Simulation summary

Task: estimate the WC result for polydymite (Ni3S4) ((001) plane strained biaxially by -1.6%).
Answer: electronic density of states near the Fermi level (within about 0.4 eV) 0.561 states/eV per atom

Task: estimate the PET-MAD-S 1.6 (machine-learned potential) result for MoC [P4/nmm] (at 10 GPa).
Answer: relative enthalpy ΔH (vs. NiAs-type) 42.73 meV per atom

Task: estimate the PBEsol result for a two-dimensional (2D) nanosheet of SnTeSe (in the WTeSe lattice).
Answer: computed Eg 0.0 eV

Q: What does SevenNet-l3i5 (machine-learned potential) give for NaK2Cl3 [P-3m1] ((0001) plane strained biaxially by -2.4%)?
A: The V/N is 28 Å3/atom.

Task: estimate the r2SCAN result for MnTe [Cmcm] ((001) plane strained biaxially by +4.5%) (remark: doubtful: it relaxed to a cell whose proportions differ from the given one's by over 8%).
Answer: magnetic moment 0.0 μB per atom

Task: estimate the PBE+U result for AgCo2P2O8 [P2_1/c].
Answer: magnetic moment 0.0 μB per atom

Task: estimate the PBE result for InAgSi2O6 [I-42m] (at 8 GPa).
Answer: unit-cell parameter a 5.030 Å, c-axis length 7.283 Å, ρ 6.757 g/cm³, nearest-neighbor distance averaged over all atoms 1.916 Å, minimum distance from Si to its nearest neighbors 1.821 Å and longest Si bond length in the first coordination shell 1.826 Å

Task: estimate the PET-OMat-S (machine-learned potential) result for ZnK6Se4 [P6_3mc].
Answer: V/N 33 Å3/atom

Task: estimate the Stillinger-Weber (force field) result for Zn7HgSeTe7 [Pm] (remark: without LO-TO splitting).
Answer: maximum zone-center phonon frequency (no LO-TO splitting) 296 cm-1

Q: What does PBE give for AlBN2 [R3m] ((0001) plane strained biaxially by -2%)?
A: The electron effective mass is 0.43 m₀.

Task: estimate the PBEsol result for BiAg3 [Pm-3m].
Answer: ρ 11.24 g/cm³, nearest-neighbor distance averaged over all atoms 3.030 Å, unit-cell parameter a 4.285 Å and avg. NN distance at the Bi site (12 neighbors) 3.030 Å

Task: estimate the PBE result for Mo5TaN6 [P3m1].
Answer: electronic density of states near the Fermi level (within about 0.4 eV) 0.727 states/eV per atom

Task: estimate the LDA result for V2S5 [P2/m] (at 1.5 GPa).
Answer: magnetic moment 0.1 μB per atom

Q: What does PW91 give for Sn3PtS7Se [R3m] (-0.5% uniaxial strain along [0001])?
A: The hole eff. mass (directional harmonic avg.) is 0.911 m₀.

Task: estimate the PET-OMat-S (machine-learned potential) result for MnCoLuO4 [R3m].
Answer: lowest ω_opt(Γ) (< 0 if imaginary) 89.64 cm-1

Q: What does PBEsol give for seifertite (SiO2) [Pbcn]?
A: The ρ is 4.314 g/cm³, the nearest-neighbor distance averaged over all atoms is 1.769 Å, the unit-cell parameter a is 4.082 Å, the lattice parameter b is 5.041 Å, the c-axis length is 4.496 Å and the avg. NN distance at the Si site (6 neighbors) is 1.787 Å.
When it is measured, the density is 4.3 g/cm³ (seifertite) and a = 4.099, b = 5.018, c = 4.547 Å (powder, on the paper's own axes).